Simulation summary

Crystal	Space group	Case	Functional	Remark	Result	measured
rhombohedral Au1 Co1 Ir2 La6	R3	substitutional Ru impurity at the Ir site (next to 1 Au and 6 La), site fraction 1/6	DFT-PBEsol	-	electronic DOS in a window of about ±0.4 eV centered on the Fermi energy 0.794 states/eV per atom	-
Rh3Sn	Pm-3m	-	DFT-PBEsol	-	electronic DOS in a window of about ±0.4 eV centered on the Fermi energy 1.091 states/eV per atom	-
monoclinic Ba1 Ga2 In2 Sn4 Sr5	C2	-	MS0	-	electronic DOS in a window of about ±0.4 eV centered on the Fermi energy 0.317 states/eV per atom	-
tetragonal Pt2 Rh1 Zn4	I4/mmm	-	DFT-r2SCAN	-	electronic DOS in a window of about ±0.4 eV centered on the Fermi energy 0.276 states/eV per atom	-
monoclinic C1 N2 Nb1 Ta2	Cm	neutral Ta monovacancy (site 3 of 4), simulation box of 36 atoms	DFT-HSE06	-	electronic DOS in a window of about ±0.4 eV centered on the Fermi energy 0.327 states/eV per atom	-
hexagonal C1 Mo1 Nb1 Ru1	P-6m2	substitutional Ta impurity at the Nb site, site fraction 1/8	DFT (LDA)	-	electronic DOS in a window of about ±0.4 eV centered on the Fermi energy 0.626 states/eV per atom	-
cubic Ir7 Ru1	Fm-3m	-	DFT-HSE06	-	electronic DOS in a window of about ±0.4 eV centered on the Fermi energy 0.725 states/eV per atom	-
cubic Co1 Fe1 Ga1 Hf1	F-43m	substitutional Zn impurity at the Ga site, site fraction 1/8	DFT-PBEsol	-	electronic DOS in a window of about ±0.4 eV centered on the Fermi energy 0.782 states/eV per atom	-
tetragonal Mo1 Pd1 V1 W1	I4mm	-	DFT-r2SCAN	doubtful: the average over energy may be far from the value at the Fermi level itself, and can even change the other way	electronic DOS in a window of about ±0.4 eV centered on the Fermi energy 0.670 states/eV per atom	-
triclinic N7 Ti3 Zr4	P-1	neutral Ti-on-Zr antisite (site 1 of 2), simulation box of 28 atoms	MS1	-	electronic DOS in a window of about ±0.4 eV centered on the Fermi energy 0.388 states/eV per atom	-
tetragonal Ba1 Ge2 Ir1 Pt1	I-4m2	-	DFT-r2SCAN	-	electronic DOS in a window of about ±0.4 eV centered on the Fermi energy 0.395 states/eV per atom	-
CuIn2S2Se2	C2	-	DFT-HSE06	-	electronic DOS in a window of about ±0.4 eV centered on the Fermi energy 0.522 states/eV per atom	-
Zr8Al4CN3	P-3m1	F substituting for N (site 2 of 2), 1 in 9	SG4	-	electronic DOS in a window of about ±0.4 eV centered on the Fermi energy 0.430 states/eV per atom	-
tetragonal dicobalt boride	I4/mcm	-	DFT (LDA)	-	electronic DOS in a window of about ±0.4 eV centered on the Fermi energy 1.019 states/eV per atom; spin polarization near the Fermi level -54.77 %; largest single-site spin moment (m_max) 1.111 μ_B	ordered moment = 0.8 μB (tetragonal CuAl2-type, for Co)
As2Te5	C2/m	neutral As vacancy, 35-atom cell	rVV10	-	electronic DOS in a window of about ±0.4 eV centered on the Fermi energy 0.405 states/eV per atom	-
orthorhombic Al3 Ca1 Fe2	Cmcm	neutral Ca monovacancy, simulation box of 24 atoms	DFT-r2SCAN	-	electronic DOS in a window of about ±0.4 eV centered on the Fermi energy 0.540 states/eV per atom; spin polarization near the Fermi level -19.48 %; total spin magnetic moment of the cell 11.46 μ_B; largest single-site spin moment (m_max) 1.769 μ_B	-
Sc3Rh4Ga	R-3m	Cu substituting for Rh (8-fold site), 1 in 16	DFT-r2SCAN	-	electronic DOS in a window of about ±0.4 eV centered on the Fermi energy 0.387 states/eV per atom	-
L10 VIr	P4/mmm	substitutional Ru impurity at the Ir site, site fraction 1/16	DFT-r2SCAN	-	electronic DOS in a window of about ±0.4 eV centered on the Fermi energy 1.020 states/eV per atom	-
tetragonal As1 Au5 Mg1	P4/mmm	neutral Au monovacancy (10-fold site), simulation box of 28 atoms	DFT-PBEsol	-	electronic DOS in a window of about ±0.4 eV centered on the Fermi energy 0.374 states/eV per atom	-
tetragonal Ag1 La5 Mg4	P4/mmm	neutral Mg-on-Ag antisite, simulation box of 40 atoms	DFT-r2SCAN	-	electronic DOS in a window of about ±0.4 eV centered on the Fermi energy 0.997 states/eV per atom	-
rhombohedral Ga1 Ni3 Zn3	R-3m	substitutional Si impurity at the Ga site, site fraction 1/4	r²SCAN+SOC	-	electronic DOS in a window of about ±0.4 eV centered on the Fermi energy 0.436 states/eV per atom	-
orthorhombic Si6 Sr1	Cmcm	-	DFT-HSE06	-	electronic DOS in a window of about ±0.4 eV centered on the Fermi energy 0.234 states/eV per atom	-
MAX-phase Mo₂GaC	-	substitutional Sn impurity at the Ga site, site fraction 1/8	DFT-PBEsol	-	electronic DOS in a window of about ±0.4 eV centered on the Fermi energy 0.595 states/eV per atom	-
tetragonal Pt6 Rh1 Ru1	P4/mmm	neutral Rh monovacancy, simulation box of 32 atoms	DFT-HSE06	-	electronic DOS in a window of about ±0.4 eV centered on the Fermi energy 1.004 states/eV per atom	-
rhombohedral C4 O1 Ti5	R-3m	neutral C monovacancy (site 2 of 2), simulation box of 40 atoms	DFT (LDA)	-	electronic DOS in a window of about ±0.4 eV centered on the Fermi energy 0.343 states/eV per atom	-
rhombohedral Ga1 Ir3 Y2	R-3m	neutral Y monovacancy, simulation box of 24 atoms	DFT-r2SCAN	doubtful: the average over energy may be far from the value at the Fermi level itself, and can even change the other way	electronic DOS in a window of about ±0.4 eV centered on the Fermi energy 0.626 states/eV per atom	-
tetragonal Co5 Pd2 Pt3	P4/mmm	-	WC	-	electronic DOS in a window of about ±0.4 eV centered on the Fermi energy 1.189 states/eV per atom; spin polarization near the Fermi level -61.92 %; largest single-site spin moment (m_max) 1.912 μ_B	-
triclinic Mo1 Nb1 S3 Se1	P1	-	HSE06+D3(BJ)	-	electronic DOS in a window of about ±0.4 eV centered on the Fermi energy 0.383 states/eV per atom	-
orthorhombic Ag2 Au2 Pd5 Sn3	Imm2	-	DFT-HSE06	-	electronic DOS in a window of about ±0.4 eV centered on the Fermi energy 0.302 states/eV per atom	-
NbIrCu4	F-43m	Ru substituting for Cu, 1 in 16	DFT-r2SCAN	-	electronic DOS in a window of about ±0.4 eV centered on the Fermi energy 0.431 states/eV per atom	-
monoclinic As2 Pd1 Y1	C2/m	neutral As monovacancy (4-fold site), simulation box of 32 atoms	TM	doubtful: the cells may differ in a second way, such as a distortion that only some of them made, so their differences needn't come from the stated change	electronic DOS in a window of about ±0.4 eV centered on the Fermi energy 0.614 states/eV per atom	-
hexagonal C2 Mg1 Zr3	P6₃/mmc	neutral Zr self-interstitial, simulation box of 36 atoms	DFT-PBEsol	-	electronic DOS in a window of about ±0.4 eV centered on the Fermi energy 0.495 states/eV per atom	-